Simulation summary

[DFT-PBE] tetragonal CaTiO3 (I4/mcm): volume = 11.5 Å³ per atom [experiment: volume = 11.76 Å³/atom (298 K, diffraction)]
[r²SCAN+D3(BJ)] Hg2TeO3 (Pma2): volume = 19.6 Å³ per atom [experiment: volume = 19.69 Å³/atom (diffraction)]
[DFT-PBE] Zr2HfC3 (I4/mmm): volume = 12.9 Å³ per atom
[PET-OMAD-S (machine-learned potential)] ZrGeC2 (P63mc), under an applied pressure of 6 GPa: volume = 13.6 Å³ per atom
[DFT-PBE] ordered Sn0.25Si1.25Ge0.5C (P3m1), [1-100] axis strained uniaxially by -1%: volume = 14.5 Å³ per atom
[PET-OMat-S (machine-learned potential)] CaPbTi2O5S (Amm2), at 5 GPa: volume = 14.4 Å³ per atom
[PET-OMAD-S (machine-learned potential)] PdSe (P42/m): volume = 19.5 Å³ per atom [experiment: PdSe (P42/mbc): volume = 19.50 Å³/atom (153 K, diffraction)]
[PBE+U] rutile NbO2: volume = 12.3 Å³ per atom [experiment: NbO2 (I41/a): volume = 11.72 Å³/atom (diffraction)]